Computed values

compound  symmetry  system  measured  functional  remark  result
MgZnO2  Cm  -  Mg0.5Zn0.5O (alloy): band gap = 4.5 eV (film)  HSE06@PBE  -  computed energy band gap 3.5 eV
Sn4PbGe3  Pm  -  -  PBE  -  N(E) within ~0.2 eV of E$_{F}$ 0.104 states/eV per atom
Cd1 Pb1 Se2  #31  -  -  PBEsol  -  formation energy per atom -0.5 eV atom⁻¹
ordered Ta$_{0.5}$Nb$_{0.5}$P  #44  -1% biaxial strain parallel to (010)  -  PET-OMat-S (machine-learned potential)  -  wavenumber of the lowest-lying optical phonon at the Brillouin zone centre (negative if imaginary) 158.6 1/cm
CdZnO2  P3m1  -  -  LDA  -  volume 13 A^3/atom
Lu4IrAuAg2  R-3m  -3.6% uniaxial strain along [0001], other dimensions held  -  r2SCAN+rVV10  -  N(E) within ~0.2 eV of E$_{F}$ 0.506 states/eV per atom
Cu6 Pt1  #166  -3% biaxial strain parallel to (0001)  -  optB88-vdW  -  computed energy band gap 0.0 eV
Cl1 Li1 P1 Y1  #160  -  -  HSE06@PBE  -  computed minimum direct band gap 3.164 eV
Al1 In1 S3  #148  -  -  mBJ  -  directionally averaged hole effective mass (harmonic mean) 0.845 m_e
Mg1 N1 Sb1 Si1  #156  -  -  TASK  -  computed energy band gap 1.2 eV
face-centered cubic wolfram  -  -  W (bcc, Im-3m): density = 19.3 g/cm³ (wire); W (γ (fcc, A1), Fm-3m): a = 4.13 Å (film, 298 K)  PBE  -  ρ 18.54 g/cm^3; average distance from each atom to its closest neighbor 2.856 Å; unit-cell edge length a 4.039 Å; ⟨d⟩ from the W site to its 12 NNs 2.856 Å
cotunnite-type barium dihydride  -  -  -  r2SCAN  -  E − E(P63/mmc) -20.45 meV atom⁻¹
Cd3 Mn1 Te4  #25  under biaxial strain of +4.5% in the (001) plane, other dimensions fixed  -  LDA  -  average electron effective mass 0.08 m_e
Au4 Ba1 P2  #166  -  -  MACE-MPA-0 (machine-learned potential)  -  bulk modulus 70 GPa
ordered W$_{0.75}$Mo$_{0.25}$S$_{1.5}$Te$_{0.5}$  #6  +0.75% biaxial strain parallel to (001)  -  r2SCAN+D3(BJ)  -  volume 20 A^3/atom
Ge2 Ni1 Ru1  #31  -  -  MACE-MPA-0 (machine-learned potential)  -  formation energy per atom -0.3 eV atom⁻¹
Ag1 Ni1  #65  -  -  r2SCAN  -  magnetic moment 0.2 μ_B/atom
ordered CsSnCl$_{1.5}$Br$_{1.5}$  #47  -  -  PBE+D3  -  directionally averaged hole effective mass (harmonic mean) 0.063 m_e; ΔE relative to the P$\bar{4}$m2 configuration -2.685 meV atom⁻¹
PbGeSe2  P4mm  -  -  PBEsol0  -  computed minimum direct band gap 1.671 eV
Nb1 O8 Ti3  #21  -  -  PBE  doubtful  N(E) within ~0.4 eV of E$_{F}$ 0.349 states/eV per atom; spin polarisation near the Fermi level 22.75 %
Ge3 La2 Lu2  #187  under an applied pressure of 1.5 GPa  -  PBE  -  volume 31 A^3/atom
O2 Pb1 Te1 Ti1  #99  -  -  SevenNet-l3i5 (machine-learned potential)  -  formation energy per atom -1.7 eV atom⁻¹
Ge1 Ir3 La1 Si1  #191  -4.5% biaxial strain parallel to (0001)  -  PBE  -  N(E) within ~0.4 eV of E$_{F}$ 0.351 states/eV per atom
C14 ScFe2  P63/mmc  +1% biaxial strain in the (0001) plane  ScFe2 (P63/mmc): net moment = 0.773 μB/atom (at 4 K, from magnetisation isotherms, on a powder)  LDA  -  magnetic moment 0.7 μ_B/atom